Simulation summary

According to SevenNet-0 (machine-learned potential), ordered Sc0.8In0.2N [R-3m] has a cell volume per atom of 12 Å^3/atom.
According to PBE+D3(BJ), CoSnH3 [Cmcm] ([001] axis strained uniaxially by +1.5%) has a cell volume per atom of 10 Å^3/atom.
At the GGA-PBE level, NaTlZn2F6 [Pmm2] shows a cell volume per atom of 14 Å^3/atom.
According to PBE+D3(BJ), W3MoS2Se6 [P3m1] has a cell volume per atom of 19 Å^3/atom.
At the GGA-PBEsol level, ordered Na0.5Li0.5S [P63/mmc] (ε_biax = +3% in the (0001) plane) shows a cell volume per atom of 20 Å^3/atom.
When CdIn2Te4 (I-4) is measured, the volume is 34.10 Å³/atom (diffraction). At the SevenNet-l3i5 (machine-learned potential) level, defect chalcopyrite CdIn2Te4 shows a cell volume per atom of 37 Å^3/atom.
According to PBE+U, Cs4MgNi3F12 [R-3m] has a cell volume per atom of 16 Å^3/atom.
At the GGA-PBEsol level, AgCu2Sn [P-6m2] shows a cell volume per atom of 17 Å^3/atom.
According to GGA-PBEsol, IrAg2Ni [Pmm2] (under 12 GPa pressure) has a cell volume per atom of 14 Å^3/atom.
At the GGA-PBEsol level, ordered Ba0.75Ca0.25Si2 [Cmmm] shows a cell volume per atom of 24 Å^3/atom.
At the PET-MAD-S 1.6 (machine-learned potential) level, TaSi3C2Ge2 [P3m1] shows a cell volume per atom of 16 Å^3/atom.
According to rev-vdW-DF2, MgSnZn2O4 [Cm] ([001] axis strained uniaxially by +1.5%) has a cell volume per atom of 13 Å^3/atom.
According to PET-OMat-S (machine-learned potential), ReAg [Cmmm] has a cell volume per atom of 16 Å^3/atom.
Measurements on TiCu (P4/mmm) at ambient pressure find a volume of 14.08 Å³/atom (diffraction). At the DFT-LDA level, TiCu [P-6m2] (at 7.5 GPa) shows a cell volume per atom of 13 Å^3/atom.
At the PBE+D3(BJ) level, ordered ReS1.25Se0.75 [Pm] (ε_biax = -3% in the (001) plane) shows a cell volume per atom of 18 Å^3/atom.
At the DFT-LDA level, PbSnSeTe [P4/mmm] (at 1 GPa) shows a cell volume per atom of 29 Å^3/atom.
According to SevenNet-0 (machine-learned potential), PdSb3 [Im-3] has a cell volume per atom of 27 Å^3/atom.
According to GGA-PBE, TaVN2 [Imm2] has a cell volume per atom of 10 Å^3/atom.
At the revTPSS level, TaMoCo2 [Cmmm] shows a cell volume per atom of 13 Å^3/atom.
At the r²SCAN level, L12 PdAu3 [Pm-3m] shows a cell volume per atom of 17 Å^3/atom.
According to r²SCAN, ordered Mo0.5W0.5N [P-6m2] (ordered P-6m2 structure with 25% unlike-atom pairs) has a cell volume per atom of 10 Å^3/atom.
At the PW91 level, CdSiNSb [P3m1] shows a cell volume per atom of 22 Å^3/atom.
According to GFN1-xTB (tight binding), Ag3AuCl4 [P-43m] has a cell volume per atom of 28 Å^3/atom.
According to GGA-PBE, CuZr [Pm-3m] (+2% biaxial strain in the (111) plane) has a cell volume per atom of 18 Å^3/atom.
At the SevenNet-0 (machine-learned potential) level, In2AlGaSe6 [P-6m2] shows a cell volume per atom of 25 Å^3/atom.
At the GGA-PBE level, Sr2CoGeSi2 [Fmmm] shows a cell volume per atom of 23 Å^3/atom.
According to PET-OMat-S+D3(BJ) (machine-learned potential), In2GaAlP4 [Fmm2] has a cell volume per atom of 23 Å^3/atom.
At the GGA-PBEsol level, BeCdSeTe [P3m1] shows a cell volume per atom of 25 Å^3/atom.
According to PET-OMat-S (machine-learned potential), Ti3CN2 [Immm] has a cell volume per atom of 10 Å^3/atom.
According to DFT-LDA, Ba2FeI6 [Fm-3m] (remark: doubtful) has a cell volume per atom of 34 Å^3/atom.
According to GGA-PBE, Cr12AsP6 [P-6] has a cell volume per atom of 12 Å^3/atom.
At the GGA-PBE level, ordered ZnS0.5Se0.5 [P3m1] ([0001] axis strained uniaxially by -0.75%) shows a cell volume per atom of 22 Å^3/atom.